Computed values

* β-Ga2O3: GGA-PBEsol volume 11 A^3/atom [experimental value: volume 10.44 Å³/atom (273 K, diffraction)]
* ordered Zr0.25Ti0.75O2 (space group Cm, #8), +2.4% biaxial strain in the (100) plane: DFT-LDA computed energy gap 2.7 eV
* HfWN (space group Cm): DFT-LDA density of states within about 0.2 eV of the Fermi energy 0.311 states/eV per atom
* ordered Sn0.5Ge0.5O (space group Pmn2_1, #31): GGA-PBE computed lowest direct bandgap 2.130 eV
* TiAl2SrO6 (space group P4/mmm, #123): MACE-MPA-0 (machine-learned potential) modulus of rigidity (Hill average) 104.4 GPa, isotropic Young's modulus in the Voigt–Reuss–Hill (VRH) scheme 263.4 GPa, c11 326.1 GPa, c12 132.8 GPa, c13 96.67 GPa, c33 352.0 GPa
* monoclinic HfO2 (space group P2_1/c, #14): PW91 (remark: doubtful: it includes the strain energy of another functional's geometry) formation energy from the elements -3.5 eV/atom [experimental value: formation enthalpy -1113 kJ/mol (monoclinic, 298 K)]
* HfTi3Si2Ge2 (space group Pm), -2% uniaxial strain along [100]: PET-OMAD-S (machine-learned potential) volume 15 A^3/atom
* NbSiC2 (space group P63mc): GGA-PBE density of states within about 0.2 eV of the Fermi energy 0.424 states/eV per atom
* B2AlAs3 (space group Imm2, #44): LDA (VWN) hole effective mass mh* harmonically averaged over directions 0.243 m_0
* ordered W0.75Mo0.25Se2 (space group P-6m2, #187): PBE+D3(BJ) hole effective mass mh* harmonically averaged over directions 0.881 m_0
* Ni5PdPtMn (space group Pmmm, #47): r²SCAN (remark: doubtful: it includes the strain energy of another functional's geometry) formation energy from the elements -0.1 eV/atom
* Zn2MgCd3O6 (space group P31m, #157): r²SCAN unit cell dimension a 5.859 Å, lattice parameter c 5.626 Å, mass per unit volume 5.841 g/cm³, average nearest-neighbor distance ⟨dNN⟩ 2.018 Å, shortest O nearest-neighbour distance 1.939 Å, longest O bond length in the first coordination shell 2.199 Å
* Ti2ZrBa3O9 (space group Amm2, #38): GGA-PBEsol average electron effective mass 0.65 m_0
* ordered W0.5Mo0.5O3 (space group P4mm, #99), +2% biaxial strain in the (001) plane: GGA-PBEsol volume 14 A^3/atom
* NbFeSb (space group F-43m), +3% uniaxial strain along [001]: GGA-PBEsol volume 17 A^3/atom
* VTiO4 (space group Imm2, #44): GGA-PBE mass per unit volume 3.950 g/cm³, average nearest-neighbor distance ⟨dNN⟩ 1.915 Å, unit cell dimension a 3.703 Å, unit-cell parameter b 3.835 Å, lattice parameter c 9.637 Å, min. NN distance for V 1.893 Å
* Hf2SrBaO6 (space group P4/mmm, #123), +2% biaxial strain in the (001) plane, other dimensions held: HSE06@PBE computed lowest direct bandgap 5.543 eV
* SiO2 (space group Cmce, #64): BKS (force field) volume 18 A^3/atom [experimental value: SiO2 (P3121): volume 12.62 Å³/atom (diffraction)]
* Hf2ZrNbO8 (space group P-4m2), +0.5% biaxial strain in the (110) plane: GGA-PBEsol unit cell dimension a 3.561 Å, lattice parameter c 10.24 Å, mass per unit volume 8.556 g/cm³, average nearest-neighbor distance ⟨dNN⟩ 2.056 Å, shortest O nearest-neighbour distance 2.039 Å, longest O bond length in the first coordination shell 2.615 Å
* ordered PdSi0.25Ge0.75 (space group Pm, #6), on the lattice of Ni4SiGe3: GGA-PBE density of states within about 0.2 eV of the Fermi energy 0.196 states/eV per atom
* Pt2PdNiSi4 (space group Pm), -1.2% biaxial strain in the (100) plane: MACE-MPA-0 (machine-learned potential) strain energy 3.573 meV per atom, mean biaxial stress (tension positive) -3.365 GPa
* BiBaLi (space group P-62m, #189), +2% uniaxial strain along [0001], other dimensions held: PBE+D3 frequency of the lowest Γ-point optical mode (negative values denote imaginary frequencies) 41.32 cm⁻¹
* Hf2ZrSi3O12 (space group P1): GGA-PBEsol (remark: doubtful) lattice parameter c 9.376 Å
* delafossite AgAlO2 (space group R-3m): GGA-PBE frequency of the lowest Γ-point optical mode (negative values denote imaginary frequencies) 98.02 cm⁻¹, direction-averaged optical dielectric constant 5.799